First-principles data

According to LDA, BaZrN₂ (space group P4/nmm, tetragonal) has a calculated minimum direct energy gap of 0.89 eV and a calculated E_gap with SO coupling of 0.82 eV. Measurements on BaZrN2 (P4/nmm) find a smallest direct gap of 1.99 eV (298 K, diffuse reflectance) and a band gap of 1.97 eV (polycrystal, optical absorption edge).
At the HSE06 level, ZnGeSbAs (space group Cc, monoclinic) shows a calculated minimum direct energy gap of 0.77 eV.
At the HSE06 level, CaBi₄O₉ (space group Cmc2₁, orthorhombic) shows a calculated minimum direct energy gap of 1.17 eV and a calculated E_gap with SO coupling of 1.10 eV.
At the HSE06 level, magnesium antimonate (MgSb₂O₆) (space group P-31m, trigonal) shows a calculated minimum direct energy gap of 4.31 eV. Experimentally, MgSb2O6 (P42/mnm) has a band gap of 4.05 eV (powder, UV-vis diffuse reflectance).
At the HSE06 level, alpha-CdSO4 (space group Pmn21) shows a calculated minimum direct energy gap of 5.57 eV.
According to r²SCAN+rVV10, NpSe₂Br₂ (space group P-1, triclinic) has a calculated minimum direct energy gap of 0.92 eV.
According to HSE06, Ag2BeSnTe4 (space group I-42m) has a calculated minimum direct energy gap of 0.31 eV and a calculated E_gap with SO coupling of 0.06 eV.
At the HSE06 level, alpha-lithium aluminum oxide shows a calculated minimum direct energy gap of 8.53 eV.
At the HSE06 level, Ca3NF3 (space group Pm-3m) shows a calculated minimum direct energy gap of 3.34 eV, a calculated density of 2.88 g/cm3 and a ΔE vs. competing phases of 19 meV per atom.
According to HSE06, AgScSe₂ (space group P-3m1, trigonal) has a calculated minimum direct energy gap of 2.21 eV and a calculated E_gap with SO coupling of 1.39 eV.
At the HSE06 level, CaLa2Se4 (space group I-42d) shows a calculated minimum direct energy gap of 2.63 eV and a calculated E_gap with SO coupling of 2.46 eV.
According to HSE06, KTaO3 (space group Pm-3m) has a calculated minimum direct energy gap of 4.25 eV. As measured, it has a smallest direct gap of 4.35 eV (single crystal, spectroscopic ellipsometry).